DFT (PBEsol) run on monoclinic PbGe₃Se₄ (space group Cm, #8), biaxial ε_∥ = +2%, (010) plane finished: atomic volume = 24 Å³/atom
PET-OMat-S (machine-learned potential) run on trigonal InGaSb₂ (space group P3m1, #156), +1% uniaxial deformation along [112̄0] finished: atomic volume = 34 Å³/atom
GFN1-xTB (tight binding) run on CuPt-ordered Ga₂PAs, -2% uniaxial deformation along [112̄0] finished: atomic volume = 23 Å³/atom
DFT (LDA) run on CuSn3 (space group C2/m), at 6 GPa finished: atomic volume = 21 Å³/atom
DFT (PBE) run on alpha-Sn (space group Fd3̄m, #227) finished: atomic volume = 37 Å³/atom [lab value: volume = 34.19 Å³/atom (diffraction)]
MACE-MPA-0 (machine-learned potential) run on SnSi2O6 (space group C222), at 2.5 GPa finished: atomic volume = 16 Å³/atom
PET-OMAD-S (machine-learned potential) run on Ta2TiW2C5 (space group C2/m) finished: atomic volume = 10 Å³/atom
DFT (PBEsol) run on NbZr2O6 (space group P-3m1) finished: atomic volume = 11 Å³/atom
MACE-MPA-0 (machine-learned potential) run on rhombohedral Na₃CuI₄ (space group R3̄m, #166), at a pressure of 1.5 GPa finished: atomic volume = 29 Å³/atom
DFT (PBEsol) run on trigonal Ni₃AgIn₆ (space group P3m1, #156), biaxial ε_∥ = -1.2%, (112̄0) plane finished: atomic volume = 18 Å³/atom
DFT (PBE) run on PdIn (space group Pm-3m), at 10 GPa finished: atomic volume = 17 Å³/atom
PBE+D3 run on cubic CsPbCl3 (space group Pm-3m) finished: atomic volume = 36 Å³/atom [lab value: volume = 35.22 Å³/atom (diffraction)]
MACE-MPA-0 (machine-learned potential) run on trigonal ScBN₂ (space group P3m1, #156), at a pressure of 4 GPa finished: atomic volume = 10 Å³/atom
DFT (PBEsol) run on tetragonal Ga₄AlSb₅ (space group I4̄, #82) finished: atomic volume = 29 Å³/atom
DFT (PBEsol) run on WMoO6 (space group P4mm), +1% biaxial strain in the (001) plane finished: atomic volume = 14 Å³/atom
DFT (PBE) run on TaNb2V2N5 (space group R3m), at 6 GPa finished: atomic volume = 10 Å³/atom